Computed values

We ran GGA-PBEsol on Hf4Zr4C3N5 (No. 8) and found that its V/N is 11.9 Å^3/atom.
We ran LDA on Mg6GeZnSe8 (No. 12) and found that its V/N is 20.1 Å^3/atom.
When Hf4Ti2CN5 (No. 164) is calculated with PET-OMAD-S (machine-learned potential), the V/N is 10.8 Å^3/atom.
When Pb2HfTiO6 (No. 123) is calculated with LDA, the V/N is 12.7 Å^3/atom.
When AuIn4 (No. 68) is calculated with GGA-PBEsol, the V/N is 24.2 Å^3/atom.
We ran MACE-MPA-0 (machine-learned potential) on Pt2GeSi (No. 26) (-0.75% uniaxial strain along [010]) and found that its V/N is 15.9 Å^3/atom.
When FePtPdNi (No. 47) (+0.75% biaxial strain in the (010) plane) is calculated with GGA-PBEsol, the V/N is 13.1 Å^3/atom.
We ran LDA on Ni3Sn2Sb2 (No. 8) (+2% biaxial strain in the (001) plane) and found that its V/N is 17.7 Å^3/atom.
When SnGeSi14 (No. 111) is calculated with GFN1-xTB (tight binding), the V/N is 22.6 Å^3/atom.
In the lab, unstrained Ti3Al (P63/mmc) shows a volume of 16.72 Å³/atom (300 K, diffraction). When Ti3Al (No. 194) (+0.5% uniaxial strain along [0001]) is calculated with EAM (force field), the V/N is 17.2 Å^3/atom.
When TaNbC2 (No. 187) is calculated with GGA-PBEsol, the V/N is 12.9 Å^3/atom.
When NbRuCo (No. 74) (+2% biaxial strain in the (100) plane) is calculated with r²SCAN, the V/N is 14.2 Å^3/atom.
We ran GGA-PBE on Ag2SeTe (No. 166) and found that its V/N is 22.9 Å^3/atom.
In experiments on ScCu (Pm-3m), the volume is 17.26 Å³/atom (diffraction). When B2 ScCu is calculated with GGA-PBEsol, the V/N is 16.6 Å^3/atom.
We ran GGA-PBE on PtNiGe2 (No. 26) and found that its V/N is 15.3 Å^3/atom.
When TiIrCoNi (No. 47) is calculated with GGA-PBEsol, the V/N is 12.2 Å^3/atom.
When InSc3O6 (No. 146) is calculated with SevenNet-l3i5+D3(BJ) (machine-learned potential), the V/N is 12.1 Å^3/atom.
Measurements on S (Fddd) find a volume of 25.76 Å³/atom (298 K, diffraction). When S (No. 152) is calculated with r²SCAN, the V/N is 27.4 Å^3/atom.
When ScTaP2Cl2 (P2/m) is calculated with PBE+D3(BJ), the V/N is 20.2 Å^3/atom.
We ran PET-OMAD-S+D3(BJ) (machine-learned potential) on Lu3Sc2N5 (No. 166) and found that its V/N is 11.8 Å^3/atom.
When Co2NiCu2 (Imm2) (-0.5% biaxial strain in the (010) plane) is calculated with EAM (force field), the V/N is 11.3 Å^3/atom.
We ran PET-OMat-S (machine-learned potential) on Cs2AgAlBr6 (No. 225) and found that its V/N is 32.7 Å^3/atom.
When Cs2AgGaCl6 (No. 164) is calculated with GGA-PBE, the V/N is 32.0 Å^3/atom.
When HfNbTi2O8 (No. 35) is calculated with GGA-PBEsol, the V/N is 11.2 Å^3/atom.